DFT results

hexagonal Fe<sub>2</sub>Mo (space group P6<sub>3</sub>/mmc)
functional: PET-OMat-S (machine-learned potential)
mean atomic volume: 12.2 Å³ per atom

WMoS2Te2 (space group P-6m2)
functional: LDA
elastic tensor component C<sub>44</sub>: 26.71 GPa
Poisson's ratio (Voigt–Reuss–Hill average): 0.215

Mo3ReS8 (space group P-6m2), -1% biaxial strain in the (0001) plane
functional: PBE+D3(BJ)
mean atomic volume: 16.9 Å³ per atom

HfSnO4 (space group Cmmm)
functional: LDA
formation energy per atom: -2.93 eV per atom

orthorhombic In<sub>2</sub>YAlN<sub>4</sub> (space group Ama2)
functional: LDA
formation energy per atom: -0.93 eV per atom

trigonal W<sub>3</sub>Mo<sub>5</sub>N<sub>8</sub> (space group P-3m1), -3% biaxial strain in the (0001) plane
functional: AM05
density of electronic states g(E) within roughly 0.4 eV on either side of the Fermi level: 0.384 states/eV per atom

CuAu-ordered silver indium selenide
functional: PBEsol
elastic tensor component C<sub>44</sub>: 20.14 GPa
Poisson's ratio (Voigt–Reuss–Hill average): 0.379
longitudinal wave velocity of the polycrystalline aggregate: 3.566 km s⁻¹
transverse acoustic velocity v<sub>T</sub> in polycrystalline form: 1.572 km s⁻¹
Debye temperature Θ<sub>D</sub> from the average sound velocity: 175.5 K
experiment: AgInSe2 (I-42d): longitudinal speed of sound 3.3 km/s (by ultrasonic resonance interference, on a polycrystal), transverse speed of sound 1.51 km/s (by ultrasonic resonance interference, on a polycrystal); AgInSe2 (chalcopyrite, I-42d): Debye temperature 138 K (single crystal)

AlPO4 (space group Pnma)
functional: LDA
electron effective mass: 0.48 m0